First-principles data

DFT-PBE predicts that cubic Y₄Pt₃Sb₄ (P4̄3m) has a ΔH_f of -1.18 eV per atom.

DFT-PBE predicts that rhombohedral Mg₅Be₂B₁₃ (R3̄m) has a ΔH_f of -0.01 eV per atom.

DFT-r2SCAN gives V2O5 (C2) (no spin) a ΔH_f of -2.43 eV per atom. Measurements on V2O5 (Pmmn) find a formation enthalpy of -1550 kJ/mol (298 K, Kubaschewski thermochemical tables).

DFT-PBE gives TiPtGa (P63/mmc) a ΔH_f of -0.82 eV per atom.